DFT results

Compound; Symmetry; System; experimental value; Method; Remark; Result
SiSeBr2; No. 12; lattice parameters set to SiTeBr2 values; -; r²SCAN; -; calculated band gap 0.00 eV
Mn6MgInC2; No. 225; AFM, alternating (111) planes; -; MS2; doubtful: the cell isn't fully relaxed; net magnetic moment 0.08 μB per atom
PtSe2; -; 2D form, uniaxial strain of +1% in the sheet plane, transverse to the shortest primitive vector, no Poisson relaxation; -; r²SCAN; -; "energy relative to the unstrained cell 0.970 meV/atom; uniaxial stress, positive in tension 0.814 N/m; hole mass (harmonic mean over directions) 2.931 m_e"
ordered W0.5Mo0.5S0.25Se1.75; No. 156; biaxially strained by -2.4% in the (0001) plane; -; GFN1-xTB (tight binding); -; mean electron effective mass 0.99 electron masses
Ba2RuNbO6; No. 225; -; -; SevenNet-l3i5 (machine-learned potential); -; volume 13.9 Å³ per atom
NiMgZn2; No. 123; -; -; PET-OMat-S (machine-learned potential); -; "elastic constant C44 72.40 GPa; Poisson's ratio (Hill average) 0.330"
CdPbO3; No. 155; -; -; SevenNet-l3i5 (machine-learned potential); -; "shear modulus (Hill average) 36.50 GPa; Young's modulus (Hill average) 98.85 GPa; elastic constant C11 181.5 GPa; elastic constant C12 110.3 GPa; elastic constant C13 77.99 GPa; elastic constant C33 141.1 GPa"
Fe7Co4Pd3; No. 123; lattice parameters set to Fe7Co4Ni3 values; -; PBE; -; calculated band gap 0.00 eV
ilmenite-type NiTiO3; -; -; a = 5.031, c = 13.788 Å (ilmenite, 298 K), density 5.08 g/cm³; PBE; -; "lattice constant a 5.066 Å; lattice constant c 13.82 Å; density 5.013 g/cm³; mean distance to the nearest neighbour 1.918 Å; shortest distance from Ni to its first shell of neighbours 2.053 Å; longest distance from Ni to its first shell of neighbours 2.096 Å"
CrWN2; P-6m2; -; -; PBEsol; "not the ground state; doubtful"; formation energy -0.52 eV per atom
ordered Cd0.75Zn0.25S; No. 215; under +3% shear between [001] and [110]; -; PET-OMAD-S+D3(BJ) (machine-learned potential); -; "energy relative to the unstrained cell 1.827 meV/atom; shear stress 0.869 GPa"
ordered W0.5Mo0.5N; No. 164; (10-10)-plane biaxial strain: +2%, cell clamped out of plane; -; PBE; -; calculated band gap 0.00 eV
Ti8Al2C3N3; P3m1; -; -; GFN1-xTB (tight binding); -; volume 10.7 Å³ per atom
NiMo2; No. 139; -; -; LDA; -; "density of states within about 0.2 eV of the Fermi level 1.461 states/eV per atom; mean Fermi velocity 2.013 10⁵ m/s"
GeHfN2; No. 166; -; -; r²SCAN+rVV10; -; "elastic constant C33 365.6 GPa; elastic constant C44 78.98 GPa; Poisson's ratio (Hill average) 0.249; longitudinal speed of sound in a polycrystal 5.909 km/s; transverse speed of sound in a polycrystal 3.418 km/s; elastic Debye temperature 485.3 K"
GaB5N6; P-62m; -0.8% biaxial strain in the (11-20) plane; -; SCAN; -; hole mass (harmonic mean over directions) 0.927 m_e
TiN; No. 194; -; -; revTPSS; -; density of states within about 0.2 eV of the Fermi level 0.350 states/eV per atom
WSSe; P-3m1; -1% uniaxial strain along [11-20]; -; LDA; doubtful; mean electron effective mass 0.48 electron masses
Fe3Co3Cd2C2; No. 99; -; -; PET-OMat-S (machine-learned potential); -; "elastic constant C44 68.26 GPa; Poisson's ratio (Hill average) 0.302; longitudinal speed of sound in a polycrystal 5.718 km/s; transverse speed of sound in a polycrystal 3.047 km/s; elastic Debye temperature 449.7 K"
MoReSn2Te8; No. 156; -; -; rev-vdW-DF2; -; calculated band gap 0.00 eV
HfTiN2; P4/mmm; -; -; r²SCAN; -; formation energy -1.97 eV per atom
4H-SiC; -; (0001)-plane biaxial strain: +1.5%, cell clamped out of plane; unstrained SiC (4H polytype, P63mc): band gap 3.26 eV; revPBE; -; calculated band gap 2.21 eV
AsSbSTe2; -; 2D form, in-plane εxx = εyy = +1.5%; -; PBEsol; doubtful; ionization potential 5.86 eV
LiCu3O2; No. 166; -; -; LDA; -; "elastic constant C33 127.3 GPa; elastic constant C44 4.79 GPa; Poisson's ratio (Hill average) 0.478; longitudinal speed of sound in a polycrystal 4.780 km/s; transverse speed of sound in a polycrystal 0.988 km/s; elastic Debye temperature 147.5 K"
Nb3Mo3PtAl; No. 25; -; -; PBE; doubtful: it includes the strain energy of another functional's geometry; formation energy -0.23 eV per atom
MgGeZnO3; No. 156; lattice parameters set to MgCdZnO3 values; -; PBEsol; -; calculated band gap 0.95 eV
RhCo; No. 166; under uniaxial strain of +1.6% in the [0001] direction; -; MACE-MPA-0 (machine-learned potential); -; volume 13.1 Å³ per atom
ordered In0.75Al0.25Sb0.75As0.25; No. 6; uniaxially strained by +3.6% along [010], zero transverse strain; -; PBE; -; calculated band gap 0.00 eV
LuNbO4; P2/c; -; -; PBE; doubtful: it includes the strain energy of another functional's geometry; formation energy -3.03 eV per atom
Ca2TiSnO6; Pmm2; -; -; HSE06; -; calculated smallest direct gap 5.025 eV
TiWSi4; Amm2; -; -; r²SCAN; -; density of states within about 0.2 eV of the Fermi level 0.514 states/eV per atom
diamond (C); -; biaxially strained by +2% in the (001) plane; unstrained C (Fd-3m): volume 5.67 Å³/atom (293 K, diffraction); AIREBO (force field); -; volume 5.8 Å³ per atom